orthorhombic CdZn₄S₂Se₃ (Imm2) / r²SCAN / calculated band gap: 1.73 eV
rhombohedral HfNF (R-3m) / HSE / calculated band gap: 3.63 eV
TaPtSi (Pnma), +0.75% biaxial strain in the (001) plane / GGA-PBEsol / calculated band gap: 0.00 eV
cubic quadruple perovskite LaMn₇O₁₂, pressure: 2 GPa / PBEsol+DMFT / calculated band gap: 0.00 eV
Ta5C4N (R-3m) / HSE / calculated band gap: 0.00 eV
KGaBr6 (P1), -2% uniaxial strain along [001] / r²SCAN / calculated band gap: 2.44 eV
trigonal CaZn₅O₆ (P3m1) / PBEsol+D3 / calculated band gap: 0.77 eV
HfZr2TiO8 (C222), -3% biaxial strain in the (010) plane / DSH / calculated band gap: 6.30 eV
rhombohedral Y₆NbSe₁₂ (R-3), biaxial ε∥ = -3%, (0001) plane / HSE / calculated band gap: 0.00 eV
orthorhombic Cr₄Fe₂AlGa (Pmmn), biaxial ε∥ = -3%, (010) plane / DFT-LDA / calculated band gap: 0.00 eV
monoclinic Mg₃Cd₂Zn₃O₈ (Cm) / HSE06@PBE / calculated band gap: 2.06 eV
monoclinic SiO₂ (P2₁) / HSE / calculated band gap: 7.38 eV; vs measured: SiO2 (phase not stated): band gap = 9.0 eV (300 K)
Ba2ScBiO6 (Fm-3m) / RS-DDH / calculated band gap: 3.95 eV
NiAs-type MoN, pressure: 1.5 GPa / HSE / calculated band gap: 0.00 eV; vs measured: MoN (P63mc) at ambient pressure: band gap = 0 eV (a metal, no gap)
trigonal TaMo₂Se₂Te₄ (P3m1) / DFT-LDA / calculated band gap: 0.00 eV
C10H5Cl2NO2 (P-1), at 1 GPa / HSE06+D3 / calculated band gap: 3.85 eV
Pb4SnS3Se2 (I4/mmm), at 1 GPa / WC / calculated band gap: 0.00 eV
hexagonal V₃GaC₂ (P6₃/mmc) / HSE / calculated band gap: 0.00 eV
cubic SrPb₃ (Pm-3m) / DFT-LDA / calculated band gap: 0.00 eV; vs measured: band gap = 0 eV (a metal, no gap)
monoclinic Hf₄ZrTi₃O₄ (Cm) / HSE / calculated band gap: 0.00 eV
CoPd2Sb8 (P-1) / HSE / calculated band gap: 0.00 eV
cubic ordered Zr₀.₅Ti₀.₅Co (Fm-3m), biaxial ε∥ = -0.8%, (111) plane / DFT-LDA / calculated band gap: 0.00 eV
orthorhombic S (C222₁) / rVV10 / calculated band gap: 1.66 eV; vs measured: S (Fddd): band gap = 2.65 eV (298 K)
hexagonal Ti₃VC₂P₂ (P-6m2), P-6m2 configuration, 15% heteroatomic pairs / TM / calculated band gap: 0.00 eV
paraelectric BaAl₂O₄, uniaxially strained by -1.2% along [0001] / HSE / calculated band gap: 5.57 eV; vs measured: unstrained BaAl2O4 (P63): band gap = 5.8 eV (approximate)
tetragonal Pt₅CuP (P4/mmm), uniaxially strained by +2.4% along [100] / DFT-LDA / calculated band gap: 0.00 eV
Ru7Pt (P4/mmm) / PBEsol+DMFT / calculated band gap: 0.00 eV
double perovskite Ca₂LaTaO₆ / HSE / calculated band gap: 5.42 eV
tetragonal LaPtPb₂ (P4/nmm) / r²SCAN / calculated band gap: 0.00 eV
orthorhombic BaSrSn₄O₆ (Amm2) / r²SCAN / calculated band gap: 0.83 eV
BeZn4Se5 (I-4), on the lattice of BeCd4Se5 / HSE / calculated band gap: 1.97 eV
monoclinic In₃Ga₄AlAs₈ (Pm), biaxial ε∥ = -1%, (010) plane / WC / calculated band gap: 0.00 eV